With r2SCAN, we obtain for orthorhombic ZrCu$_2$Be$_2$Si (Cmmm) a theoretical density of 6.02 g/cm3, an energy relative to the most stable decomposition products of 84 meV/atom, a cohesive energy of 4.64 eV/atom and an electronic DOS g(E$_F$) of 0.32 per eV per atom. Calculations on Cs2AgRhI6 (Fm-3m) with r2SCAN yield a V/N of 37.9 Å^3/atom. Calculations on cubic Co$_3$InC (Pm$\bar{3}$m) with PBE yield a computed band gap of 0.00 eV. Calculations on NaFeO3 (R-3) (pH: 7) with a Pourbaix diagram (r2SCAN, with tabulated energies of ions and oxides) yield an energy above the Pourbaix hull at pH = 7 and E = 1.23 V of 0.17 eV/atom, an atomic fraction lost to dissolution or gas evolution at pH 7 and 1.23 V (excluding O and H) of 50 % and a PBR based on oxygen-containing solid products (pH 7, 1.23 V) of 0.5. With r2SCAN+D4, we obtain for Au3I5 (I4/m) a ΔH$_f$ of 0.02 eV/atom. Calculations on monoclinic RbCuCoF$_6$ (Cc) with r2SCAN+U yield a ΔH$_f$ of -2.31 eV/atom. Calculations on monoclinic Na$_2$MgThO$_4$ (P2/m) with r2SCAN yield a net magnetization of 0.00 μ_B/atom. With r2SCAN, we obtain for a tetragonal Ta$_4$CoIr(211) slab (I422) (ISPIN = 1) a surface energy of 2.67 J m-2. Calculations on delafossite AgCoO2 (R-3m) with r2SCAN yield a ΔH$_f$ of -1.00 eV/atom. Calculations on rhombohedral Ta$_3$WC$_3$ (R3m) (compare: mixture) with BEEF-vdW yield an E$_f$ (BEEF-vdW) of -0.464 eV/atom, a BEEF-vdW ensemble spread in E$_{form}$ of 0.169 eV/atom, a spread in the energy relative to the mixture of competing phases of 16 meV/atom and a fraction of the ensemble in which it is lower in energy than the mixture of competing phases of 4 %. Calculations on hexagonal Zr$_5$Ga$_3$B (P6$_3$/mcm) with r2SCAN yield a V/N of 18.4 Å^3/atom. With HSE06, we obtain for cubic potassium silicide (P$\bar{4}$3n) a computed smallest direct gap of 1.82 eV. With PBE, we obtain for Ti2WOs3Si3 (Ima2) a ΔH$_f$ of -0.55 eV/atom. With r2SCAN+U, we obtain for triclinic Cu$_2$Mn$_3$F$_{10}$ (P$\bar{1}$) a computed band gap of 1.05 eV. Calculations on orthorhombic Tl$_2$AgVSe$_4$ (Fddd) with r2SCAN+rVV10 yield a ΔH$_f$ of -0.56 eV/atom. With r2SCAN, we obtain for Chevrel phase InMo$_6$S$_8$ a net magnetization of 0.00 μ_B/atom. With HSE06, we obtain for double perovskite K$_2$NaAlH$_6$ a computed smallest direct gap of 3.93 eV. With r2SCAN, we obtain for NaCl-type lanthanum monoselenide a theoretical density of 6.36 g/cm3, an energy relative to the most stable decomposition products of -114 meV/atom, a cohesive energy of 5.49 eV/atom and an electronic DOS g(E$_F$) of 0.64 per eV per atom. Experimentally, it has a cohesive energy of 1062 kJ/mol (extrapolated to 0 K from high temperature, Knudsen effusion mass spectrometry). With HSE06, we obtain for cubic LiBa$_4$Bi$_3$O$_{12}$ (Im$\bar{3}$m) a net magnetization of 0.00 μ_B/atom. With r2SCAN+rVV10, we obtain for Lu2TeO6 (P21212) a theoretical density of 8.12 g/cm3, an energy relative to the most stable decomposition products of 23 meV/atom and a cohesive energy of 5.99 eV/atom. With r2SCAN+U, we obtain for tetragonal Cu$_2$CoCl$_4$ (I$\bar{4}$2m) a net magnetization of 0.00 μ_B/atom. With PBE, we obtain for TmIrPtB (P3212) (remark: 4f moments left out) a net magnetization of 0.00 μ_B/atom. Calculations on triclinic HgVO$_3$ (P$\bar{1}$) with HSE06 yield a computed band gap of 2.74 eV. With r2SCAN+U, we obtain for triclinic BiCoF$_6$ (P$\bar{1}$) a theoretical density of 5.38 g/cm3 and an energy relative to the most stable decomposition products of 46 meV/atom.